First-principles data

DFT (r2SCAN) predicts that 2H-silicon carbide (P63mc) (+1% uniaxial strain along [11-20]) has a mean atomic volume of 10.4 Å^3/atom. When unstrained SiC (P63mc) is measured, the volume is 10.34 Å³/atom (diffraction). DFT-PBEsol predicts that Cu2ZnPbSe4 (I-4) (at 4 GPa) has a density of states within about 0.2 eV of the Fermi energy of 0.256 states/eV per atom. DFT (r2SCAN) predicts that LaNi4Zn (Cmmm) has a calculated density of 8.390 g/cm3, a mean nearest-neighbour distance of 2.513 Å, an a-axis length of 5.021 Å, a lattice parameter b of 8.622 Å, a c of 4.015 Å and an average distance from the Ni site to its first coordination shell of 2.599 Å. hybrid DFT (HSE06) gives CdMnS2 (Pmm2) (remark: not the ground state) a heat of formation of -0.97 eV/atom. hybrid DFT (HSE06) predicts that PdTl2F6 (Fm-3m) has a theoretical VBM–CBM gap of 2.98 eV. r²SCAN+D3(BJ) gives HfNb2Te6 (P-31m) a density of states within about 0.4 eV of the Fermi energy of 0.554 states/eV per atom, a maximum zone-centre phonon frequency ω_max of the modelled cell of 236.3 1/cm and an alloy formation enthalpy from the P-3m1 parent compounds HfTe2 and NbTe2 of 30.04 meV per atom. vdW-DF3-opt1 predicts that CsMg4PAs2 (P4/mmm) (+1% biaxial strain in the (100) plane) has a lowest ω_opt(Γ) (< 0 if imaginary) of 43.49 1/cm. HISS gives NbW3 (Immm) (at 6 GPa) a theoretical VBM–CBM gap of 0.00 eV.